{"formula": "GeSi3", "sg": "P3m1", "case": "+1.2% biaxial strain in the (0001) plane", "xc": "ωB97X", "theoretical Eg (direct) [eV]": 5.478}
{"formula": "1T-HfSe2", "sg": "P-3m1, #164", "case": "sheared by +3% between the [1-100] and [0001] axes", "xc": "PBE0", "theoretical Eg (direct) [eV]": 2.889, "experimental value": "unstrained HfSe2 (1T, P-3m1): smallest direct gap = 2.02 eV (reflectivity)"}
{"formula": "CsGeAs", "sg": "P3m1", "xc": "PBEsol", "theoretical Eg (direct) [eV]": 0.472}
{"formula": "Cl3K2Tl", "sg": "Immm, #71", "case": "+1.5% biaxial strain in (100), no Poisson relaxation", "xc": "SCAN", "theoretical Eg (direct) [eV]": 4.375}